First-principles data

Within DFT (LDA), the (010) surface of Ag2MnCr2S6 [C2/m] (10.2 Å film) is found to have a net spin moment of 0.8 μ_B/atom.
A freestanding sheet of GaCl [C2/m] (2 layers) was studied in r2SCAN+D3(BJ), where its hole eff. mass (directional harmonic avg.) equals 0.116 m₀.
Within r2SCAN+rVV10, Bi(Pb) in NbAlPb2O6 [Fm-3m] (1 in 8) is found to have a ΔE_sub of 2.0 eV.
Within DFT-r2SCAN, Pd(Cu) in stannite-type SnHgCu2Se4 (1 in 8) is found to have a lattice constant a of 5.856 Å, a unit-cell parameter c of 11.61 Å, an average nearest-neighbor distance at the 4-coordinate dopant site of 2.493 Å and a ΔV/V (per-atom volumes) of 0.764 %.
TiPd2Zn3 [P4mm] was studied in DFT-HSE06, where its electronic density of states near the Fermi level (within about 0.4 eV) equals 0.348 states/eV per atom, its spin polarization near the Fermi level equals 7.03 % and its maximum local spin moment equals 0.716 μ_B.
Neutral V(S) (site 3 of 4) in K2B2S7 [P-1] (44-atom cell) was studied in MS1, where its calculated widest DOS gap near the Fermi level E_F equals 3.248 eV and its calculated ε(lowest unoccupied) − ε(highest occupied) equals 3.248 eV.
Within DFT (LDA), the (110) surface of TiRb2Br4I2 [C2/m] (12.4 Å film) is found to have an electron affinity of 4.9 eV.
Within DFT-HSE06, the (100) surface of ScMg4Se5 [I4/mmm] (7.7 Å film) is found to have a calculated E_gap of 0.0 eV.
Neutral Sb(i) in AuBa2Sb [P4/mmm] (32-atom cell) was studied in DFT-PBEsol, where its maximum host-atom displacement equals 0.718 Å.
Within WC, Sr2Si2S5O [I4/mmm] is found to have a calculated E_gap of 0.0 eV.
Within DFT-PBEsol, Cu4Ni3 [C2/m] (remark: without LO-TO splitting) is found to have a highest Γ-point phonon frequency of 301 cm-1.
NbCrCa2O6 [P2_1/c] was studied in DFT-PBEsol (remark: not the ground state), where its average volume per atom equals 11 Å³/atom.
Neutral V(Ge) in La2MgGe2 [P4/mbm] (30-atom cell) was studied in DFT-PBEsol, where its electronic density of states near the Fermi level (within about 0.4 eV) equals 0.491 states/eV per atom.
Within DFT-HSE06, InRu3Sc2 [Cmmm] is found to have an electronic density of states near the Fermi level (within about 0.2 eV) of 0.553 states/eV per atom.
Mo3Nb2 [C2/m] was studied in PET-OMat-S (machine-learned potential), where its average volume per atom equals 17 Å³/atom.
Within DFT-HSE06, a (110) film of CaLaS2 (about 12 Å thick ({100} on the underlying cubic axes)) is found to have an electronic density of states near the Fermi level (within about 0.2 eV) of 0.266 states/eV per atom.
Neutral H(i) in O3-TiNaS2 (28-atom cell) was studied in HISS, where its electronic density of states near the Fermi level (within about 0.4 eV) equals 0.168 states/eV per atom.
Se substituting for S in Y6ZnTe3S2 [C2/m] (1 in 6) was studied in DFT-HSE06, where its electronic density of states near the Fermi level (within about 0.4 eV) equals 0.329 states/eV per atom.
NaSbSeS [P2/m] was studied in DFT-PBEsol, where its average volume per atom equals 24 Å³/atom.
Within vdW-DF, B(C) (site 2 of 8) in Ti5Nb3C8 [R3m] (12.5% B) is found to have an electronic density of states near the Fermi level (within about 0.4 eV) of 0.268 states/eV per atom.
Neutral Vac(V) (6-fold site) in VWS3Te [P3m1] (36-atom cell) was studied in rVV10, where its average outward displacement of the defect's nearest neighbors equals 0.400 Å and its maximum host-atom displacement equals 1.038 Å.
The (11-20) surface of ordered Sn0.5Si1.5GeC [P3m1] (3.6 Å film) was studied in DFT-PBEsol, where its ionization potential (IP) equals 5.0 eV.
Within AM05, In2NiTe4 [I-4] is found to have an electronic density of states near the Fermi level (within about 0.4 eV) of 0.737 states/eV per atom.
Within DFT-r2SCAN, GdAu2Si2 [I4/mmm] is found to have an average volume per atom of 19 Å³/atom. As measured, GdAu2Si2 (I4/mmm) has a volume of 18.30 Å³/atom (diffraction).
The (101) surface of GaAuSe2 [P4_2/m] (8.8 Å film) was studied in EV93, where its electron affinity equals 3.3 eV.
Zn2CdS3 [R3m] was studied in DFT-HSE06, where its calculated E_gap equals 2.6 eV.
Ti2WHfO8 [C2] was studied in DFT-r2SCAN, where its electronic density of states near the Fermi level (within about 0.4 eV) equals 0.354 states/eV per atom, its spin polarization near the Fermi level equals 82.40 % and its maximum local spin moment equals 0.598 μ_B.
Zn(Ag) in Cu4AgTb [F-43m] (1 in 4) was studied in DFT-HSE06, where its electronic density of states near the Fermi level (within about 0.4 eV) equals 0.683 states/eV per atom, its spin polarization near the Fermi level equals -48.29 %, its net spin magnetisation per cell equals 24.49 μ_B and its maximum local spin moment equals 6.037 μ_B.
W3TaSe5Te3 [P3m1] was studied in r2SCAN+rVV10, where its lattice constant a equals 3.422 Å and its unit-cell parameter c equals 26.97 Å.
Within rMS-RPBEl, Y2Cr2C3 [C2/m] (remark: doubtful: it includes the strain energy of another functional's geometry) is found to have a ΔH_f of -0.3 eV/atom.
Within DFT-HSE06, Ag substituting for Pt in K3PtH5 [P4/mbm] (1 in 4) is found to have a calculated widest DOS gap near the Fermi level E_F of 1.803 eV, a calculated ε(lowest unoccupied) − ε(highest occupied) of 1.320 eV, a net spin magnetisation per cell of 1 μ_B and a maximum local spin moment of 0.213 μ_B.
ordered W0.5Mo0.5Se1.5Te0.5 [P-3m1] was studied in DFT-r2SCAN, where its calculated widest DOS gap near the Fermi level E_F equals 0.834 eV and its calculated ε(lowest unoccupied) − ε(highest occupied) equals 0.834 eV.